MoBa₂O₄ in I4/mmm was studied in r2SCAN, where its formation energy from the elements equals -2.71 eV atom⁻¹.

Tb₄Se₃ in R-3m was studied in r2SCAN+rVV10 (remark: 4f levels left out), where its calculated bandgap energy equals 0.00 eV.

Within r2SCAN, HfNi₂Si in P6₃/mmc is found to have a V/N of 13.4 Å^3/atom.

MoNb₂Hf in F-43m was studied in r2SCAN, where its net spin moment equals 0.00 Bohr magnetons per atom.

PdIn15Se16S8 in P1 was studied in r2SCAN+rVV10, where its shear elastic modulus equals 9 GPa and its E-modulus equals 23 GPa.

Within r2SCAN+rVV10, TiK₂TeO₆ in P-31c is found to have a V/N of 14.5 Å^3/atom.

Within HSE06, GaIn₃P₄ in I-42m is found to have a calculated Eg (direct) of 1.67 eV. In experiments on In0.75Ga0.25P (P63mc), the band gap is 1.6 eV (nanostructure, 10 K, photoluminescence assigned to band-to-band emission).

Sn₈Cd₇MgCu₁₆S₃₂ in I-42m was studied in r2SCANh, where its formation energy from the elements equals -0.59 eV atom⁻¹.

Within r2SCAN+rVV10, BeCdTe₂ in Pna2₁ is found to have a particle flatness (Wulff model) of 1.019, a Wulff-averaged surface energy of 0.47 J/m2 and a formation energy of a 5-nanometer particle of -0.365 eV atom⁻¹.

Within HSE06, In₂ZnSe₄ in I-4 is found to have a calculated Eg (direct) of 1.94 eV and a calculated band gap with SOC of 1.80 eV. Measurements on it find a smallest direct gap of 1.82 eV (thiogallate, 300 K, optical) and a band gap of 1.82 eV (defect chalcopyrite, photoelectric).

Within r2SCAN+rVV10, the (201) surface of NbTe3 in P21/m is found to have a vacuum work function of 4.99 eV.

Within r2SCAN, HfMgK₂O₄ in P2/m is found to have a density ρ of 5.29 g/cm^3, a decomposition energy ΔEd (compound minus competing phases) of 40 meV atom⁻¹ and an E_coh of 5.39 eV atom⁻¹.

Within r2SCAN, Pb₃AgZr₅ in P6₃/mcm (remark: the magnetic order is undecided) is found to have a site magnetic moment (max.) of 0.04 μ_B, a μ_0M_s of 0.02 T, a magnitude of the spin polarisation of the Fermi-level density of states of 0.00 % and a ferromagnetic stabilization energy relative to the lowest competing magnetic order of 0.0 meV per magnetic atom.

the Ga₄Ti₃Hf₂ (10-2) surface in P2₁/c was studied in r2SCAN, where its surface energy equals 2.12 J/m2.

D03-ordered CoFe₃ was studied in r2SCAN, where its V/N equals 11.4 Å^3/atom.

Within r2SCAN, Ti₅ZrN₆ in C2/m is found to have a shear elastic modulus of 182 GPa and an E-modulus of 450 GPa.